First-principles data

crystal & symmetry & system & measured & method & result \\
\hline
Y2TeSe2 & Pnma & (013) surface & - & r²SCAN+rVV10 & surface energy σ 0.67 J/m² \\
hexagonal Pd2Ge & P-62m & - & - & DFT-PBEsol & B0 179 GPa \\
beta-TaON & P21/c & - & band gap 2.4 eV & r²SCANh & theoretical band gap Eg 3.07 eV \\
RbHfF5 & Cmce & - & RbHfF5 (P21/c): volume 14.90 Å³/atom (diffraction) & DFT (r2SCAN) & mean atomic volume 14.9 Å^3/atom \\
Bi4SiSe7 & P-3m1 & - & - & r²SCAN+rVV10 & crystallographic density Dx 7.11 g/cm^3; energy relative to competing phases 112 meV per atom; E_coh 3.16 eV/atom \\
Ba24Cr7WO48 & Cm & - & - & hybrid DFT (HSE06) & theoretical SOC-corrected band gap 1.87 eV \\
Y4SbS2 & Cmcm & - & - & r²SCAN+rVV10 & crystallographic density Dx 5.23 g/cm^3; energy relative to competing phases 12 meV per atom; E_coh 5.50 eV/atom; total DOS at the Fermi energy 0.32 per eV per atom \\
Sc2CSb & P63/mmc & (10-12) surface plane & - & DFT (r2SCAN) & vacuum work function 3.15 eV \\